Computed values

| compound | space group | case | functional | remark | result | lab value |
|---|---|---|---|---|---|---|
| lead hafnium zirconium oxide Pb2HfZrO6 | P4mm, #99 | - | mBJ | - | directionally averaged hole effective mass (harmonic mean) 0.733 m₀ | - |
| Pd2SeTe | - | sheet | AM05 | - | E_f -0.1 eV/atom | - |
| gallium aluminum arsenide GaAlAs2 | P3m1, #156 | - | GW (G0W0 from PBE) | - | theoretical lowest direct bandgap 1.307 eV | - |
| titanium molybdenum nitride TiMoN2 | R-3m, #166 | - | DFT (LDA) | - | mean density of states in a window of roughly ±0.2 eV centred on E_F 0.537 states/eV per atom; mean Fermi velocity ⟨v_F⟩ 5.515 10⁵ m/s | - |
| aluminum indium gallium nitride AlIn2Ga3N6 | Cm, #8 | uniaxial strain ε = +0.5% along [100] | GFN1-xTB (tight binding) | - | volume per atom 14 A^3/atom | - |
| tantalum nitride (TaN) | P6_3/mmc, #194 | - | PET-MAD-S 1.6 (machine-learned potential) | - | volume per atom 11 A^3/atom | volume = 9.89 Å³/atom (diffraction) |
| GeSi4 | R-3m | +0.75% uniaxial strain along [1-100] | Tersoff (force field) | - | volume per atom 21 A^3/atom | - |
| aluminum tantalate (AlTaO4) | P-4m2, #115 | P = 4.5 GPa | GW (G0W0 from LDA) | - | theoretical lowest direct bandgap 4.991 eV | - |
| In2PAs | P-4m2, #115 | (001) biaxial strain, ε = +1.5% | DFT (LDA) | - | lowest zone-center optical phonon frequency (negative if imaginary) 57.88 1/cm | - |
| MnSe2 | Pnma | - | LAK | - | total magnetic moment per atom 0.0 μB per atom | MnSe2 (P-3m1): saturation moment per atom = 1.3 μB (monolayer, film, approximate, MBE-grown on GaSe-seeded GaAs) |
| cubic cadmium selenide | F-43m, #216 | uniaxial strain ε = +1% along [110] | WC | - | theoretical lowest direct bandgap 0.476 eV | unstrained CdSe (sphalerite, F-43m): band gap = 1.7 eV (300 K, direct) |
| Cd2I3Cl | R-3m, #166 | +1.6% equibiaxial strain in (0001), other strain components zero | vdW-DF-cx | - | energy difference ΔE with respect to the unstrained lattice 3.259 meV atom⁻¹; average in-plane stress (tensile positive) 0.940 GPa | - |
| RuIr intermetallic | P-6m2, #187 | (0001) biaxial strain, ε = -1.2% | DFT (PBE) | without LO-TO splitting | highest phonon wavenumber at q = 0 (without LO–TO splitting) 213 1/cm | - |
| lithium chloride (LiCl) | P6_3/mmc, #194 | - | GLLB-SC | - | theoretical VBM–CBM gap 10.3 eV | LiCl (NaCl structure, Fm-3m): band gap = 9.5 eV (approximate value) |
| vacancy-ordered double perovskite K2PtBr6 | Fm-3m | - | revPBE | - | conduction-band effective mass 0.66 m₀ | - |
| Sr2CaMoO6 | Fm-3m | at 4 GPa | DFT (PBEsol) | doubtful | directionally averaged hole effective mass (harmonic mean) 1.486 m₀ | - |